First-principles data

With r²SCAN, we obtain for Be [Im-3m] a volume per atom of 7.8 Å³ per atom. In experiments on Be (P63/mmc), the volume is 8.11 Å³/atom (diffraction).

With r²SCAN, we obtain for Ti<sub>2</sub>Ge<sub>3</sub> [Cmce] a Bader partial charge averaged over Ti sites of 1.14 e and a Bader partial charge averaged over Ge sites of -0.76 e.

With r²SCAN+rVV10, we obtain for Ba2ZnTeS5 [Cmc21] a per-atom electron population of the occupied Ba(5p) states of 6.0, a centre of gravity of the occupied Ba 5p states with respect to the top of the valence band of -11.98 eV, a per-atom electron population of the occupied Zn(3d) states of 10, a centre of gravity of the occupied Zn 3d states with respect to the top of the valence band of -5.89 eV, a per-atom electron population of the occupied Te(5s) states of 1.9 and a centre of gravity of the occupied Te 5s states with respect to the top of the valence band of -11.24 eV.

Calculations on NiPuAs [P6<sub>3</sub>/mmc] with r²SCAN yield an ε<sub>1</sub> at 633 nm of 3.6 and an imaginary part of the relative permittivity at 633 nm of 18.

With r²SCAN+rVV10, we obtain for Hg2SnSiAs4 [I-4] a Pugh's ratio B/G of 2.21, a P-wave velocity V<sub>P</sub> of 3.87 km s⁻¹, a transverse elastic wave velocity v<sub>t</sub> of 2.06 km s⁻¹, an average speed of sound of 2.30 km s⁻¹, a Θ<sub>D</sub> of 231 K and a minimum phonon thermal conductivity of 0.51 W/m-K.

Calculations on RhAc<sub>4</sub>O<sub>7</sub> [C2/m] with HSE06 yield a theoretical E<sub>g</sub>^dir of 1.45 eV.

With r²SCAN + spin-orbit coupling, we obtain for Li3Tl2Br5 [C2/m] a valence-band spin-splitting energy of 0.00 meV, a k-linear spin-splitting coefficient of the valence band of 0.00 eV Å, an energy separation of the spin-split conduction bands of 0.00 meV and a conduction-band spin-splitting coefficient α of 0.00 eV Å.

With r²SCAN+rVV10 shifted to the HSE06 gap, we obtain for C10H8CdClN3S [P-1] a zero-frequency electronic refractive index of 1.89, an ε<sub>∞</sub> of 3.57, a real refractive index (589 nm) of 1.96, a birefringence in the long-wavelength limit of 0.363, a double refraction for 589 nm light of 0.427 and an Abbe number V<sub>d</sub> of 17.

Calculations on AlCu<sub>2</sub>Ni<sub>5</sub> [Pbam] with r²SCAN yield a μ<sub>0M</sub> of 0.15 T and a degree of spin polarisation at the Fermi energy of -25 %.

Calculations on potassium astatide [Fm-3m] with r²SCAN+rVV10 yield a Pugh's ratio B/G of 1.99, a P-wave velocity V<sub>P</sub> of 2.17 km s⁻¹, a transverse elastic wave velocity v<sub>t</sub> of 1.19 km s⁻¹, an average speed of sound of 1.33 km s⁻¹, a Θ<sub>D</sub> of 110 K and a minimum phonon thermal conductivity of 0.20 W/m-K.

With r²SCAN, we obtain for RhTi<sub>4</sub>N<sub>2</sub> [Cmcm] an ε<sub>2</sub> at 0.5 eV excluding the intraband (Drude) term of 60, an ε<sub>2</sub> at 0.75 eV excluding the intraband (Drude) term of 47, an ε<sub>2</sub> at 1 eV excluding the intraband (Drude) term of 34, an ε<sub>2</sub> at 1.25 eV excluding the intraband (Drude) term of 39, an ε<sub>2</sub> at 1.5 eV excluding the intraband (Drude) term of 32 and an ε<sub>2</sub> at 2 eV excluding the intraband (Drude) term of 19.

With r²SCAN, we obtain for Al<sub>3</sub>Ba<sub>2</sub>Ge [Pmm2] a shortest Al–Ge distance of 2.55 Å, an Al–Al nearest-neighbor distance of 2.58 Å, a shortest Ba–Al distance of 3.63 Å and a shortest Ba–Ge distance of 3.65 Å.

Calculations on Co<sub>2</sub>BiF<sub>9</sub> [C2] with r²SCAN+U yield a separation of the two highest valence bands in the VBM spin channel of 0.63 eV.

With r²SCAN+rVV10, we obtain for WNb<sub>2</sub>Se<sub>2</sub>S<sub>4</sub> [Cm] an electric field gradient (EFG) V<sub>zz</sub> at niobium nuclei of -5.99 ×10²¹ V/m², an EFG asymmetry (Nb) of 0.14, an absolute value of eQV_zz/h at the niobium nucleus of 46.3 MHz, a highest ν<sub>NQR</sub>(Nb) of 7.71 MHz, an electric field gradient (EFG) V<sub>zz</sub> at tungsten nuclei of -18.2 ×10²¹ V/m² and an EFG asymmetry (W) of 0.08.

Calculations on C<sub>4</sub>H<sub>6</sub>CdN<sub>8</sub>S<sub>2</sub> [P2<sub>1</sub>/c] with HSE06 yield a theoretical band gap of 4.26 eV.

Calculations on InNa<sub>3</sub>Cl<sub>6</sub> [P-31c] with r²SCAN+rVV10 shifted to the HSE06 gap yield a direct absorption onset at α = 1 μm⁻¹ of 5.44 eV, a theoretical onset–gap separation (E<sub>onset</sub> − E<sub>gap</sub>) of 0.05 eV, a direct absorption onset at α = 10 μm⁻¹ of 5.66 eV, an α<sub>direct</sub> at λ = 589 nm of 0.00 per μm and a η<sub>max</sub> of an ideal 0.5 μm thick solar cell (direct transitions only) of 0.0 %.